Simulation summary

alpha-quartz SiO2
functional: DFT-PBE
E_f: -2.7 eV atom⁻¹
measured: formation enthalpy -914.4 kJ/mol (quartz, 298 K)

Au4C2N3F3 [P-62m]
functional: PET-MAD-S 1.6 (machine-learned potential)
remark: doubtful: it includes the strain energy of another functional's geometry
E_f: 0.5 eV atom⁻¹

TaVN2 [P3m1]
functional: DFT (LDA)
remark: doubtful: it includes the strain energy of another functional's geometry
E_f: -1.3 eV atom⁻¹

VNbC2 [P-6]
functional: PET-OMat-S (machine-learned potential)
E_f: 0.0 eV atom⁻¹

DyFe8NiSi2 [I41/amd]
functional: DFT-PBE
E_f: -0.3 eV atom⁻¹

In3AlGa2P3As3 [P31c]
functional: MACE-MPA-0+D3(BJ) (machine-learned potential)
E_f: -0.2 eV atom⁻¹

Al2AsSb [P-4m2]
functional: PBE+D4
E_f: -0.2 eV atom⁻¹

TaWMo2N4 [P3m1]
functional: DFT-r2SCAN
remark: doubtful: it includes the strain energy of another functional's geometry
E_f: -0.6 eV atom⁻¹

BaHfO2S [P4/mmm]
functional: MACE-MPA-0 (machine-learned potential)
E_f: -2.8 eV atom⁻¹

C14 NbMn2
functional: MACE-MPA-0 (machine-learned potential)
E_f: -0.2 eV atom⁻¹
measured: formation enthalpy -45.04 kJ/mol (C14 Laves, MgZn2-type, 298 K, drop isoperibolic calorimetry in Ni bath)

TiPtSe4 [P2/m]
functional: DFT (LDA)
remark: doubtful: it includes the strain energy of another functional's geometry
E_f: -0.7 eV atom⁻¹

BiI [F-43m]
functional: PET-OMat-S (machine-learned potential)
remark: doubtful: it includes the strain energy of another functional's geometry
E_f: 0.5 eV atom⁻¹
measured: BiI (C2/m): formation enthalpy -13.33 kcal/mol (298 K)

Cd2InAl3O8 [Cm]
functional: PBEsol+D3
remark: doubtful: it includes the strain energy of another functional's geometry
E_f: -2.2 eV atom⁻¹

AlGaP2 [F-43m]
functional: PET-OMAD-S (machine-learned potential)
E_f: -0.5 eV atom⁻¹

Sc11IrCo3 [Fm-3m]
functional: DFT-PBE
E_f: -0.3 eV atom⁻¹

Cd2SeTe [R3m]
functional: DFT-PBE
remark: doubtful: it includes the strain energy of another functional's geometry
E_f: -0.5 eV atom⁻¹

PdAu5Sn2 [Pmm2]
functional: DFT-PBE
E_f: -0.1 eV atom⁻¹

cubic PbZrO3 [Pm-3m], started as Pmmm
functional: DFT (LDA)
remark: doubtful: it includes the strain energy of another functional's geometry
E_f: -2.7 eV atom⁻¹

InGa2AlO6 [R3]
functional: DFT-PBEsol
E_f: -2.1 eV atom⁻¹

AgAu6In5 [P3m1]
functional: DFT (LDA)
remark: doubtful: it includes the strain energy of another functional's geometry
E_f: 0.0 eV atom⁻¹

Co4HfZrSi4 [Cmmm]
functional: DFT-r2SCAN
remark: doubtful: it includes the strain energy of another functional's geometry
E_f: -0.7 eV atom⁻¹

IrNi3Ge2Si2 [Pm]
functional: DFT-PBE
remark: doubtful: it includes the strain energy of another functional's geometry
E_f: -0.4 eV atom⁻¹

Ga3Al5N8 [Cm]
functional: PET-OMat-S (machine-learned potential)
E_f: -1.1 eV atom⁻¹

MnCuTe2 [P-3m1]
functional: DFT-PBE
E_f: -0.1 eV atom⁻¹